{"compound": "Pb3 S5 Sn2", "space_group": "#12", "method": "DFT (r2SCAN)", "mean atomic volume [Å3/atom]": 25.8}
{"compound": "MgSnN₂ (magnesium tin nitride)", "space_group": "#160", "method": "hybrid DFT (HSE06)", "theoretical direct gap Eg,dir [eV]": 0.854, "measured": "MgSnN2 (alloy, Fm-3m): band gap 2.3 eV"}
{"compound": "VNbO5", "space_group": "P1", "method": "PET-MAD-S 1.6+D3(BJ) (machine-learned potential)", "mean atomic volume [Å3/atom]": 13.0}
{"compound": "As₂Se₃ (arsenic(III) selenide)", "space_group": "#166", "method": "r²SCAN+rVV10", "theoretical direct gap Eg,dir [eV]": 0.300, "measured": "As2Se3 (phase not stated): smallest direct gap 2.0 eV (single crystal, 300 K, optical absorption)"}
{"compound": "Ce1 Cu2 Ge2 (100) surface", "space_group": "#139", "system": "4.2 Å film", "method": "DFT-PBE", "electron work function [eV]": 3.99}
{"compound": "Cd2SnSSe2", "space_group": "P3m1", "system": "Ga substituting for Cd (next to 6 Se), 12.5% Ga", "method": "DFT (r2SCAN)", "a-axis length [angstrom]": 4.045, "lattice parameter c [angstrom]": 9.849, "doped-site bond distance d_avg, averaged over the 6 nearest neighbours [angstrom]": 2.806, "change in cell volume per atom [%]": -0.843}
{"compound": "Ge1 Ni1 Si1 Ti1", "space_group": "#31", "method": "DFT (LDA)", "remark": "doubtful: it includes the strain energy of another functional's geometry", "heat of formation [eV per atom]": -0.49}
{"compound": "C11b niobium disilicide", "space_group": "#139", "system": "Mo on the Nb site, 1 in 9", "method": "DFT-PBE", "electronic DOS in a window of about ±0.4 eV centered on the Fermi energy [states/eV per atom]": 0.311}
{"compound": "As4 In5 P1 (11-20) surface", "space_group": "#160", "system": "8.6 Å film", "method": "SevenNet-l3i5 (machine-learned potential)", "surface energy γ [J m-2]": 0.44}
{"compound": "anhydrite III (anhydrous calcium sulfate)", "space_group": "#180", "system": "neutral S-site vacancy, 36-atom cell, from the pure elements", "method": "PET-OMat-S (machine-learned potential)", "ΔEf [eV]": 8.86}
{"compound": "Ge5 Si1", "space_group": "#8", "system": "neutral interstitial H atom, 30-atom cell, Ge-rich", "method": "DFT (LDA)", "remark": "doubtful: it includes the strain energy of another functional's geometry", "ΔEf [eV]": 0.81}
{"compound": "TaTe₄ (tantalum tetratelluride)", "system": "(110)-oriented slab, about 9 Å thick, with S for the outermost Te", "method": "MS2", "electronic DOS in a window of about ±0.2 eV centered on the Fermi energy [states/eV per atom]": 0.444}
{"compound": "Ge1 Se2 Sn1", "space_group": "#11", "method": "rev-vdW-DF2", "a-axis length [angstrom]": 4.441, "cell length b [angstrom]": 4.044, "lattice parameter c [angstrom]": 11.40, "mass per unit volume [g/cc]": 5.667, "mean nearest-neighbour (NN) spacing [angstrom]": 2.653, "β angle of the conventional unit cell [deg]": 90.60}
{"compound": "α-germanium(II) selenide", "system": "2D form, 2 layers", "method": "rev-vdW-DF2", "ionization potential (IP) [eV]": 4.72, "measured": "GeSe (orthorhombic layered, Pnma): ionisation energy 5.48 eV (XPS)"}
{"compound": "Ta₂O₅ (tantalum(V) oxide)", "space_group": "#59", "system": "(010) surface, 6.6 Å film", "method": "PET-MAD-S 1.6 (machine-learned potential)", "surface energy γ [J m-2]": 0.81}
{"compound": "Br1 P1 Sb1 Tl1 (11-20) surface", "space_group": "#160", "system": "7.9 Å film", "method": "DFT-PBE", "ionization potential (IP) [eV]": 4.20}